DFT (LDA) gives In2TeSe (R3m) (at 2 GPa) a mean atomic volume of 28.6 Å³/atom. DFT-PBEsol gives IrCu₃ (Cmmm, orthorhombic) (at 8 GPa) a mean atomic volume of 12.0 Å³/atom. PBE+U gives LiMnRhO₄ (Imma, orthorhombic) a mean atomic volume of 10.7 Å³/atom. PET-MAD-S 1.6 (machine-learned potential) gives LiRh₃ (Imm2, orthorhombic) (-1.6% biaxial strain in the (100) plane) a mean atomic volume of 13.0 Å³/atom. PET-OMat-S (machine-learned potential) gives ordered Hf₀.₇₅Ti₀.₂₅N (P2₁/m, monoclinic) (-1.2% biaxial strain in the (100) plane) a mean atomic volume of 11.1 Å³/atom. DFT-PBE gives ZrGe (Cmcm, orthorhombic) a mean atomic volume of 18.9 Å³/atom. rev-vdW-DF2 gives GaB₅N₄As₂ (P3m1, trigonal) (at 4 GPa) a mean atomic volume of 10.6 Å³/atom. PET-OMat-S (machine-learned potential) gives MnFe₂Si (Fm-3m, cubic) a mean atomic volume of 10.9 Å³/atom. As measured, it has a volume of 10.92 Å³/atom (diffraction). PET-MAD-S 1.6 (machine-learned potential) predicts that GaBPAs (P3m1, trigonal) (-1.6% biaxial strain in the (0001) plane) has a mean atomic volume of 16.4 Å³/atom. DFT-PBEsol gives HfNiSi₄ (R-3m, rhombohedral) a mean atomic volume of 15.2 Å³/atom. r2SCAN+rVV10 gives PbSi₃C₃Sn (P3m1, trigonal) (-0.8% biaxial strain in the (0001) plane) a mean atomic volume of 14.9 Å³/atom. GFN1-xTB (tight binding) gives Ga₄NPAs₂ (Fmm2, orthorhombic) a mean atomic volume of 20.3 Å³/atom. PET-OMAD-S (machine-learned potential) predicts that Hf₂CN (C2, monoclinic) (+0.75% biaxial strain in the (001) plane) has a mean atomic volume of 11.9 Å³/atom. DFT-PBEsol predicts that Co₃Ni₃Sb₂ (P4mm, tetragonal) (-0.5% uniaxial strain along [100]) has a mean atomic volume of 12.2 Å³/atom. DFT-PBE predicts that Cd₃S₂Te (P3m1, trigonal) (-1% biaxial strain in the (0001) plane) has a mean atomic volume of 29.4 Å³/atom. DFT-r2SCAN gives Ni2Sn (P63/mmc) a mean atomic volume of 13.6 Å³/atom. MACE-MPA-0 (machine-learned potential) gives La₂Lu₂N₃F₃ (Pm, monoclinic) (+1% biaxial strain in the (001) plane) a mean atomic volume of 16.3 Å³/atom. DFT-r2SCAN gives LiBaAs (P-6m2, hexagonal) (-1.2% biaxial strain in the (0001) plane) a mean atomic volume of 26.8 Å³/atom. PET-OMAD-S (machine-learned potential) predicts that ordered HgS₀.₂₅Se₀.₇₅ (P3m1, trigonal) (-1.2% biaxial strain in the (0001) plane) has a mean atomic volume of 27.5 Å³/atom. DFT-PBEsol predicts that bcc Fe has a mean atomic volume of 11.0 Å³/atom. When Fe (Im-3m) is measured, the volume is 11.73 Å³/atom (diffraction). PBE+D3(BJ) gives WSSe (P-3m1, trigonal) a mean atomic volume of 18.6 Å³/atom. PBE+D4 predicts that β-cristobalite SiO₂ (I-42d, tetragonal) has a mean atomic volume of 14.3 Å³/atom. When SiO2 (P3221) is measured, the volume is 12.58 Å³/atom (298 K, diffraction). DFT-PBE gives ZrNb₃O₈ (Cm, monoclinic) a mean atomic volume of 14.2 Å³/atom. DFT-PBEsol predicts that Ti₂NbN₃ (C2/m, monoclinic) (-1% biaxial strain in the (001) plane) has a mean atomic volume of 9.6 Å³/atom.